Calculated properties

crystal  symmetry  system  theory  remark  result  measured
zinc blende AlAs  -  interstitial Fe diffusion, q = 0, unpaired electrons: 2  DFT (r2SCAN)  -  migration barrier (in all three dimensions) 0.70 eV  -
Mg3FeAl9Si5(10-10) slab  P-62m  outermost layer Mg, subsurface Al  DFT (r2SCAN)  -  surface energy 1.0 J/m²  -
bixbyite In2O3  Ia-3  substitutional C on the O site adjacent to a vacancy on the O sublattice (C_O–V_O)  hybrid DFT (HSE06)  C_O–v_O(+6) may not be converged  net spin moment (charge +6) 0 μB  -
FeB-type YCu(001) slab  Pnma  outermost layer YCu, subsurface YCu  DFT (r2SCAN)  -  outer atoms move out from slab middle (Cu) -0.18 Å; outer atoms move out from slab middle (Y) -0.11 Å  -
Mg3Al14O24  Cm  substitutional Li on the Mg site (Li_Mg), site 2a at 0 0 0, in the growth that favours it most  r2SCAN with HSE06 band edges  further charges may be stable  formation energy with Fermi level in mid gap -0.29 eV  -
BaGa(BO3)F2(10-12) slab  P6_3/m  outermost layer F (out of OF), subsurface O (out of OF) and F, from the bulk band edges  DFT (r2SCAN)  -  electron affinity 2.1 eV  -
orthorhombic YVO3  -  V/Y site exchange, charge: 0  r2SCAN+U  -  energy to exchange two nearby atoms 2.72 eV  -
diamond cubic Si  -  substitutional Al adjacent to the Na interstitial (Al_Si–Na_i)  hybrid DFT (HSE06)  -  binding energy (positive if they attract) (Al_Si(-1) + Na_i(+1) → Al_Si–Na_i(0)) 0.62 eV  -
CaSnO3  Cmcm  (011) surface, ending in O over O and O, from the bulk band edges  hybrid DFT (HSE06)  -  ionization potential 8.4 eV  CaSnO3 (Pnma): ionisation energy = 8.305 eV (film, 12 nm, in situ UPS)
TlTaS3  Pnma  P on S's site, site 4c at 0.31 0.25 0.5, in the growth that favours it most  r2SCAN with HSE06 band edges  -  formation energy with Fermi level at valence band top (charge +3) -0.15 eV; formation energy with Fermi level at valence band top (charge +2) 0.56 eV; formation energy with Fermi level at valence band top (charge 0) 2.50 eV; formation energy with Fermi level at valence band top (charge -1) 2.94 eV  -
wurtzite CdTe  -  antisite Te on the Cd sublattice (Te_Cd), in the growth that favours it most  r2SCAN+rVV10 with HSE06 band edges  -  formation energy with Fermi level at valence band top (charge +2) 0.90 eV; formation energy with Fermi level at valence band top (charge +1) 1.00 eV; formation energy with Fermi level at valence band top (charge 0) 1.42 eV; formation energy with Fermi level at valence band top (charge -1) 2.79 eV; formation energy with Fermi level at valence band top (charge -2) 4.19 eV  -
Ti2Mn2CoIrSi2(101) slab  P-4m2  outermost layer 2 Mn, subsurface 2 Si, from the bulk band edges  hybrid DFT (HSE06)  -  electron affinity 2.3 eV  -
ZnC6H2O4N2·2H2O  P-1  S on O's site, site 2i at 0.34 0.63 0.32  r2SCAN+rVV10 with HSE06 band edges  -  emission width at 300 K (electron capture at charge +1) 0.65 eV  -
Ga2SiS  I-42d  substitutional Mg on the Ga site (Mg_Ga)  r2SCAN with HSE06 band edges  -  unpaired electrons (charge +1) 0.00; unpaired electrons (charge 0) 1; unpaired electrons (charge -1) 0.00  -
Y3Mg2Au3In  Amm2  (131) surface, ending in MgAu over Y and, on the other side, ending in 2 Au over 2 Y  DFT (r2SCAN)  -  mean surface energy 1.07 J/m²; mean tensile surface stress averaged over directions 0.8 N/m  -
La6Pd13Zn4  Im-3m  Ga at infinite dilution  DFT (r2SCAN)  it replaces Zn  heat of solution at saturation 0.00 eV; change of volume 0.5 Å³ per solute atom  -
β-Ga2O3  C2/m  substitutional Cl on the O site adjacent to substitutional In on the Ga site (Cl_O–In_Ga)  hybrid DFT (HSE06)  -  binding energy (positive if they attract) (Cl_O(+1) + In_Ga(0) → Cl_O–In_Ga(+1)) -0.14 eV  -
FeSi-type RuSi(100) slab  P2_13  outermost layer Ru, subsurface Si  DFT (r2SCAN)  -  surface energy 2.3 J/m²  -
cubic Sc2O3  Ia-3  Si on Sc's site next to Si on Sc's site  hybrid DFT (HSE06)  -  net spin moment (charge +3) 1 μB; net spin moment (charge +2) 0 μB; net spin moment (charge 0) 0 μB; net spin moment (charge -2) 0 μB  -
4H-SiC  -  antisite C on the Si sublattice adjacent to the N interstitial (C_Si–N_i)  DFT (r2SCAN)  C_Si–N_i(-1) can rearrange into a lower defect; C_Si–N_i can rearrange into a lower defect; N_i can rearrange into a lower defect  binding energy (positive if they attract) (C_Si(0) + N_i(-1) → C_Si–N_i(-1)) 1.78 eV  -
Th6Mg23  Fm-3m  (100) surface, ending in half a plane of Mg over Th  DFT (r2SCAN)  -  surface energy 0.9 J/m²  -
ordered Hf0.5Zr0.5O2(100) slab  P4/nbm  outermost layer 2 O, subsurface HfZr, from the bulk band edges  hybrid DFT (HSE06)  -  electron affinity 3.5 eV  -
VAu4  I4/m  neutral vacancy on the Au sublattice (v_Au), Au-rich  DFT (r2SCAN)  -  unrelaxed formation energy 1.04 eV; change of net moment 0.1 μB  -
W2MoSe6  P-6m2  substitutional F on the Se site (F_Se), site 2g at 0 0 0.08, in the growth that favours it most  r2SCAN+rVV10 with HSE06 band edges  further charges may be stable  formation energy with Fermi level at valence band top (charge 0) 1.67 eV; formation energy with Fermi level at valence band top (charge -1) 3.06 eV  -